DFT results

Crystal; Space group; Method; Remark; Result; experimental value
NaBC; P6₃/mmc, No. 194; HSE06 hybrid DFT; -; theoretical smallest direct gap 1.97 eV; -
simple hexagonal elemental tin; -; r2SCAN+rVV10; -; E_form 0.1 eV per atom; Sn (grey tin, Fd-3m): formation enthalpy = -2.09 kJ/mol (298 K, relative to white tin)
Cr₃Rh₃SiP₂; P6̄2m, No. 189; DFT (PBE); -; "maximum local moment m_max 2.69 Bohr magnetons; volume magnetization μ0M 0.00 T; Fermi-level spin polarization magnitude 0.0 %; energy change from FM to the most stable non-FM ordering -155 meV per magnetic atom"; -
Co(IO₃)₃; P6₃, No. 173; HSE06 hybrid DFT; -; "theoretical smallest direct gap 3.96 eV; theoretical E_gap with SO coupling 3.88 eV"; -
fluorite calcium difluoride(111) surface; -; r2SCAN meta-GGA; -; γ_surf 0.5 J m-2; surface energy = 0.45 J/m² (fluorite, single crystal, (111) face, cleavage)
BaMn₃O₄; Fm3̄m, No. 225; r2SCAN meta-GGA; -; "maximum local moment m_max 2.64 Bohr magnetons; volume magnetization μ0M 0.98 T; Fermi-level spin polarization magnitude 16 %; energy change from FM to the most stable non-FM ordering 32 meV per magnetic atom"; -
ZrAuZn; P6₃/mmc, No. 194; r2SCAN meta-GGA; -; average volume per atom 18 A^3/atom; -
Ca₃PbSe₄; Pm3̄m, No. 221; r2SCAN+rVV10; -; K0 54 GPa; -
NaMgBe3F9; R3; HSE06 hybrid DFT; -; theoretical E_gap 9.5 eV; -
Rb3Cr4O12; R3; r2SCAN+U; -; "ρ_calc 3.45 g/cm^3; energy relative to competing phases 63 meV per atom"; -
Ho₃Tl₅; Cmcm, No. 63; DFT (PBE); 4f moments left out; magnetic moment 0.0 μB per atom; -
Mn₄Fe₅Co; P4mm, No. 99; r2SCAN meta-GGA; -; average volume per atom 13 A^3/atom; -
TbCrB₄; Cmmm, No. 65; DFT (PBE); -; "ρ_calc 7.14 g/cm^3; energy relative to competing phases 5 meV per atom; density of states at the Fermi level 0.05 per eV per atom"; -
MnB₂O₄; I4̄, No. 82; PBEsol+U+V (U and V by linear response); -; largest magnetic moment on any atom calculated with PBEsol+U+V 4.18 Bohr magnetons; -
GdMg₆Pt₃; P6₃/m, No. 176; r2SCAN meta-GGA; -; E_form -0.7 eV per atom; -
NaMnAs; P6̄2m, No. 189; r2SCAN meta-GGA; -; average volume per atom 19 A^3/atom; NaMnAs (P4/nmm): volume = 20.87 Å³/atom (diffraction)
Rb9Mn2Se4F5; I4/mmm; a learned potential, which relaxed it where DFT didn't; -; "volume from machine-learning force field relaxation without DFT refinement 29.35 A^3/atom; ΔEf (MLIP-only relaxation) -1.993 eV per atom; energy relative to competing phases after MLIP-only relaxation 81 meV per atom"; -
PbFCl-type EuBrF; P4/nmm; PBE0; -; electronic band gap at the PBE0 level 3.92 eV; -
MgSO4·4H2O; P1; r2SCAN+rVV10; -; theoretical smallest direct gap 6.05 eV; -
germanium(II) fluoride (GeF₂); Pbcn, No. 60; r2SCAN+rVV10; -; "ρ_calc 4.01 g/cm^3; energy relative to competing phases 39 meV per atom; cohesive energy per atom 4.13 eV per atom"; "GeF2 (P212121): cohesive energy = 4.19 eV per atom (heats of formation); GeF2 (orthorhombic, P212121): density = 3.64 g/cm³ (298 K)"
Rb₂CuGaBr₆; I4/m, No. 87; r2SCAN+rVV10; -; E_form -1.2 eV per atom; -
LiSbO₂; C2/c, No. 15; r2SCAN+rVV10; -; E_form -1.7 eV per atom; -
perovskite RbVF₃; -; r2SCAN+U+rVV10; -; E_form -3.1 eV per atom; -
Ni₆Al₂B; Fm3̄m, No. 225; r2SCAN meta-GGA; -; average volume per atom 11 A^3/atom; -
CdPt₃S₄; Pmmm, No. 47; r2SCAN meta-GGA; -; magnetic moment 0.0 μB per atom; -
strontium metasilicate (SrSiO₃); Cm, No. 8; r2SCAN meta-GGA; -; magnetic moment 0.0 μB per atom; -
Sc(HF₂)F₂; C2/m, No. 12; r2SCAN meta-GGA; -; "shear modulus G 20 GPa; Young's modulus (Y) 49 GPa"; -
Ta2Nb3B6; Cmmm; DFT (PBE); -; average volume per atom 11 A^3/atom; -
Hf₂SnO₆; P2₁/c, No. 14; r2SCANh; -; E_form -3.1 eV per atom; -
NaH₂Cl; P6₃/mmc, No. 194; r2SCAN meta-GGA; -; average volume per atom 15 A^3/atom; -
PaAl₂; P6₃/mmc, No. 194; r2SCAN meta-GGA; -; "shear modulus G 69 GPa; Young's modulus (Y) 168 GPa"; -
Rb₂AgBrF₈; Immm, No. 71; r2SCAN meta-GGA; -; magnetic moment 0.0 μB per atom; -